Ga4BAs5 (R3m), +1% uniaxial deformation along [11-20], cell otherwise fixed; DFT-PBEsol (remark: without LO-TO splitting); highest phonon wavenumber at q = 0 (without LO–TO splitting): 613 1/cm
Na2PbCdCl6 (R3), +0.5% uniaxial strain parallel to [1-100]; r2SCAN+rVV10; theoretical minimum direct band gap: 4.180 eV
ZnGeN2 (R-3m); HLE17; theoretical band-gap energy: 1.40 eV [measured: ZnGeN2 (Pna21): band gap = 3.2 eV]
Cs4TlCl5 (I4), +2.4% uniaxial strain along [100]; DFT-PBEsol; theoretical minimum direct band gap: 4.209 eV
Sc2Se3 (P-3m1); mBEEF; electron effective mass: 0.64 m_e
stishovite (SiO2) (P42/mnm), -2% uniaxial strain along [100]; HSE06+BSE; index of refraction at 589 nm (excitons included): 1.850 [measured: unstrained SiO2 (stishovite, P42/mnm): refractive index = 1.8]
ZrMoPt4 (Pmmm); PET-MAD-S 1.6 (machine-learned potential); volume: 16.1 Å³/atom
NiCo4Pd (P2/m); DFT-PBEsol; formation energy per atom: 0.05 eV/atom
YAu2Ga3 (P6/mmm), with the lattice vectors of YRh2Ga3; DFT-r2SCAN; ⟨d_NN⟩: 2.651 angstrom; avg. NN distance at the Au site (6 neighbors): 2.564 angstrom
Mo3WN4 (P-6m2); PET-OMat-S (machine-learned potential) (remark: without LO-TO splitting); highest phonon wavenumber at q = 0 (without LO–TO splitting): 602 1/cm
CeCuGe (P63/mmc), biaxial ε_∥ = -0.8%, (0001) plane; DFT-PBEsol; average DOS within approximately ±0.2 eV of the Fermi level: 2.350 states/eV per atom; electron spin polarization in an energy window around E_F: 73.92 %; maximum local spin moment: 0.677 μB; energy relative to the unstrained structure: 0.714 meV/atom; average of the two in-plane principal stresses (tension taken as positive): -0.850 GPa [measured: unstrained CeCuGe (P63/mmc): ordered moment = 1.11 μB (for Ce, 1.5 K, neutron powder diffraction)]
V4I3Br5 (Cm); LDA+U (remark: not the ground state; doubtful: it includes the strain energy of another functional's geometry); energy of mixing ΔE_mix (reference states: VI2 and VBr2, both in space group P-3m1): 10.42 meV/atom
CsInCl2 (R-3m); DFT (LDA); formation energy per atom: -1.52 eV/atom
Ga2Al2BP5 (R3m), +1% biaxial strain in the (10-10) plane; DFT-r2SCAN (remark: doubtful); static dielectric constant ε_0: 10.5
NaS2F2 (C2/m); WC; average DOS within approximately ±0.2 eV of the Fermi level: 0.080 states/eV per atom
Ge7Si3 (R3m); r2SCAN+SOC (remark: doubtful: it includes the strain energy of another functional's geometry); formation energy per atom: 0.01 eV/atom
Hf3C2N (I4/mmm); DFT-HSE06 (remark: doubtful: it includes the strain energy of another functional's geometry); formation energy per atom: -1.43 eV/atom
In4Ga3AlSb8 (P-4m2); AK13; reciprocal of the direction-averaged inverse hole effective mass: 0.090 m_e
Mn5SbTe2 (I4/mmm); rVV10; bulk modulus: 56 GPa
Ag5Sn (R32); PET-MAD-S 1.6 (machine-learned potential); Hill-averaged shear modulus G_H: 24.65 GPa; VRH Young's modulus: 67.39 GPa; elastic modulus C11: 117.1 GPa; elastic modulus C12: 77.78 GPa; elastic modulus C13: 59.21 GPa; elastic modulus C33: 134.9 GPa
Ti2Pt2GeSi (P-4m2), +2.4% biaxial (001) strain at constant perpendicular cell length; DFT-HSE06; theoretical band-gap energy: 1.54 eV
LaCl2Br (R-3m); r2SCAN+D3(BJ); theoretical minimum direct band gap: 3.254 eV
Cs2TlInBr4 (P2/m); DFT-PBEsol; theoretical band-gap energy: 2.41 eV
Te (R-3); CAM-B3LYP; theoretical band-gap energy: 3.47 eV [measured: Te (hexagonal, P3121): band gap = 0.32 eV (electrical conductivity)]